[r²SCAN+U] CoCrZrO5 (P-1): crystallographic density Dx = 5.57 g cm⁻³, energy above the lowest-energy combination of other phases = 86 meV atom⁻¹, density of states at the Fermi level = 0.09 per eV per atom
[DFT-HSE06] ClF·HF (P21/m): calculated minimum direct energy gap = 4.81 eV
[DFT-r2SCAN] MgPtAl (P63/mmc): mean atomic volume = 16 A^3/atom
[DFT-r2SCAN] YCuS2 (P3m1): shear modulus of elasticity = 37 GPa, elastic modulus (E) = 97 GPa
[DFT-r2SCAN] CaRuO5 (P21/c): mean atomic volume = 14 A^3/atom
[r²SCAN+rVV10] MnTaTe2 (P3m1): E_form = -0.3 eV per atom
[DFT-r2SCAN] Cu3GaO3 (P1): mean atomic volume = 11 A^3/atom
[r²SCAN+rVV10] TlFeO3 (P63/mmc): mean atomic volume = 12 A^3/atom; vs experiment: TlFeO3 (Pnma): volume = 11.28 Å³/atom (diffraction)
[DFT-r2SCAN] WFe2B4 (Immm): magnetic moment per atom = 0.0 μ_B/atom
[DFT-r2SCAN] Mg2SiO4 (Imma), (110) slab (remark: may be polar): γ_surf = 1.6 J/m2
[DFT-r2SCAN] IrSiO4 (P21) (remark: the magnetic order is undecided): magnetic moment per atom = 0.0 μ_B/atom
[r²SCAN+rVV10] TiSe2 (R-3m): magnetic moment per atom = 0.0 μ_B/atom
[DFT-r2SCAN] Li3CaMnN3 (R-3): shear modulus of elasticity = 71 GPa, elastic modulus (E) = 171 GPa
[DFT-HSE06] Ac4Ni4Hf3Sn4F8 (P3m1): magnetic moment per atom = 0.0 μ_B/atom
[r²SCANh] LaCoO3 (P-1): calculated minimum direct energy gap = 1.94 eV, crystallographic density Dx = 7.20 g cm⁻³, energy above the lowest-energy combination of other phases = -34 meV atom⁻¹; vs experiment: LaCoO3 (R-3c): band gap = 0.3 eV (at an unstated temperature, by optical conductivity), density = 7280 kg/m³ (298 K, from lattice constants)
[DFT-PBEsol] Mo9Ge (P21/m): E_form = 0.0 eV per atom